Simulation summary

Crystal  Space group  Theory  Result  measured
ordered Hg₀.₅Zn₀.₅Te  I4̄2d  r²SCAN  formation energy -0.38 eV/atom  -
In1 Ru2 Zr1  Cmmm  AM05  density of states within about 0.4 eV of the Fermi level 0.762 states/eV per atom  -
Ag1 Cl6 Na1 Pt1  P312  GGA-PBEsol  lowest optical phonon at the zone centre (negative if imaginary) -36.93 cm⁻¹  -
ordered Mg₀.₂Zn₀.₈O  I4̄m2  PBE0-1/3+SOC  calculated smallest direct gap 4.339 eV  Mg0.2Zn0.8O (alloy, Fm-3m): smallest direct gap 4.73 eV (film, abstract says band gap)